{"compound": "Ni2Pd", "space_group": "P63/mmc, no. 194", "system": "at p = 2.5 GPa", "method": "MEAM (force field)", "volume [Å³/atom]": 12.6}
{"compound": "Mg3CdZn4O8", "space_group": "Pm", "method": "PBEsol", "volume [Å³/atom]": 12.4}
{"compound": "Ru", "space_group": "Fm-3m", "method": "BLYP", "volume [Å³/atom]": 14.5, "expt.": "Ru (P63/mmc): volume = 13.55 Å³/atom (diffraction)"}
{"compound": "MoSi2-type Ni2Ta", "method": "MACE-MPA-0 (machine-learned potential)", "volume [Å³/atom]": 13.4, "expt.": "volume = 13.11 Å³/atom (diffraction)"}